Simulation summary

Task: estimate the a learned potential, on a structure that the potential relaxed and DFT didn't result for Sc3ZrC3O in Pm-3m.
Answer: volume by a learned potential, on a structure that it relaxed and DFT didn't 12.26 Å³ per atom, formation energy by a learned potential, on a structure that it relaxed and DFT didn't -1.458 eV per atom and energy above rivals by a learned potential, on a structure that it relaxed and DFT didn't 35 meV per atom

Q: What does r²SCAN+D4 give for WTe2O7 in Pmn21 (remark: without LO-TO splitting)?
A: The highest zone-center phonon frequency is 945 cm⁻¹.

Q: What does r²SCAN+rVV10 give for the sodium carbide NaC$_{4}$ in P$\bar{1}$?
A: The net magnetic moment is 0.0 μB per atom.

Q: What does DFT-r2SCAN give for the (3 1 1) face of barium mercury tantalum oxide Ba$_{2}$HgTaO$_{6}$ in Fm$\bar{3}$m?
A: The surface energy is 0.9 J/m².

Measurements on IrTe2 (P-3m1) find a work function of 5.3 eV (single crystal, (001) face, 298 K, photoemission secondary-electron edge).
Task: estimate the r²SCAN+rVV10 result for the pyrite-type IrTe$_{2}$ (1 0 0) surface.
Answer: work function 4.6 eV

As measured, WO3 (P21/c) has a formation enthalpy of -842.9 kJ/mol.
Q: What does DFT-HSE06 give for the tungsten oxide WO$_{3}$ in Aem2?
A: The formation energy is -2.1 eV per atom.

Task: estimate the r²SCAN+U result for the (01-12) surface of CaMn2O3 in P-3m1.
Answer: surface energy 0.7 J/m²

Task: estimate the Ziman's formula (on r²SCAN's electron-phonon coupling, with PBEsol's spin-orbit correction) result for Ac4Cd3In5 in P3m1 (spin-orbit: if heavy).
Answer: rise of the phonon-limited resistivity with temperature at 300 K in r2SCAN, with any correction for spin-orbit coupling 0.339 % per K

Q: What does DFT-r2SCAN give for the (1 1 2) face of niobium germanide Nb$_{19}$Ge$_{5}$ in Pmmm?
A: The surface energy is 2.2 J/m².

Task: estimate the strained cells' stresses (r²SCAN+rVV10) result for HgZnSnTe4 in I-4 (temperature: 600, bands: hse06, carriers: electrons, doping: 19).
Answer: longitudinal modulus, as AMSET was given it 50 GPa

Q: What does strained cells' levels (r²SCAN, without spin-orbit coupling) give for the silver copper tantalum telluride AgCu$_{2}$TaTe$_{4}$ in P$\bar{4}$2m (temperature: 600, bands: hse06, carriers: electrons, doping: 19)?
A: The electrons' deformation potential is 1.9 eV.

Task: estimate the DFT-r2SCAN result for Al1 As2 Ge1 Li1 Si6 in P3m1.
Answer: shear modulus 39 GPa and Young's modulus 97 GPa